formula	symmetry	system	theory	remark	calculated band gap [eV]	experiment
LaAs3O8	Cm	-	HSE06@PBE	-	3.68	-
cubic strontium fluoride	-	-0.75% (001) biaxial strain	GW (G0W0@PBE)	-	10.27	-
α-magnesium antimonide	-	-1.5% (0001) biaxial strain	GW (G0W0@PBEsol)	-	0.64	unstrained Mg3Sb2 (P-3m1): band gap = 0.8 eV
RuNiGeSi	Pm	-	DFT (PBE)	-	0.00	-
BiSbSe3	-	free-standing 2D crystal	hybrid DFT (HSE06)	-	1.10	-
AlW3Mo4	P2	+3.6% shear, axes [010] and [100]	DFT (r2SCAN)	-	0.00	-
MoSSe	P-6m2	-	GW (G0W0@PBE)	doubtful	1.01	MoSSe (Janus 1H monolayer, P3m1): optical gap = 1.75 eV (monolayer, 77 K, photoluminescence)
lanthanum copper oxyselenide	P4/nmm	lattice parameters set to LaCuOS values	DFT (r2SCAN)	-	1.79	unstrained LaCuOSe (tetragonal, P4/nmm): band gap = 2.82 eV (direct)
ordered Sc0.5Ga0.5N	P4/mmm	-	revPBE	-	0.00	-
Ag5CuSn2	Pm	+3% (001) biaxial strain	DFT (PBE)	-	0.00	-
Au2PdInSn4	P2/m	+0.75% (001) biaxial strain	WC	-	0.00	-
mercury thiogallate	Ama2	-	HSE06@PBE	-	1.62	HgGa2S4 (phase not stated): band gap = 2.84 eV (direct)
tetragonal barium titanate	P4mm	-	GW (G0W0@PBE)	-	3.30	band gap = 3.3 eV (perovskite, approximate)
In4GaScN6	Cm	-	hybrid DFT (HSE06)	-	1.92	-
AlTaO4	Pbcn	-	PBE0@PBE	-	5.92	-
rock-salt TiC	Fm-3m	at 2.5 GPa	rSCAN	-	0.00	-
HfZrSnS6	P3m1	(0001) biaxial strain, ε∥ = +2.25%, ε⊥ = 0	HSE06@PBE	-	1.84	-
Cd3Se3O10	P21	-4.5% (010) biaxial strain	r²SCAN+D3(BJ)	-	3.75	unstrained Cd3Se3O10 (P21): band gap = 4.39 eV (298 K, UV-vis diffuse reflectance)
ordered CdS0.5Se0.5	C2/m	-	DFT (r2SCAN)	-	0.55	-
HfSnS4	Cm	-	DFT-LDA	-	0.27	-
HfTa2W2C5	Imm2	uniaxial strain ε = +2.4% along [010]	DFT (PBEsol)	-	0.00	-
CdI2-type iron(II) bromide	-	-	HSEsol	doubtful: the run may have ended in a false, metastable or unconverged electronic or spin state	0.00	-
InGaAlP3	Cm	-	PBE0@PBE	-	2.85	-
GaAlBN3	P3m1	-	hybrid DFT (HSE06)	-	1.30	-
CoPd3Si8	Cmmm	-	WC	-	0.00	-
PbHfO2S	P4/mmm	-	HSE06@PBE	-	2.01	-
In3GaN4	P-43m	-	B3LYP	-	1.25	-
argutite (germanium dioxide)	-	(001) biaxial strain, ε∥ = +2.4%, ε⊥ = 0	HSE06@PBE	-	2.93	unstrained GeO2 (rutile, P42/mnm): band gap = 4.68 eV (10 K, optical absorption)
CrW3C2N2	Fmm2	+2.4% (001) biaxial strain	DFT (PBEsol)	-	0.00	-
calcium fluoride	Fm-3m	+6.75% shear, axes [001] and [110]	GW (G0W0@PBE)	-	10.62	unstrained CaF2 (Fm-3m): band gap = 12.0 eV (approximate value)
Ni3Ru	R-3m	-	DFT-LDA	-	0.00	-
MgAgAl2	P-6m2	under 6 GPa pressure	MS2	-	0.00	-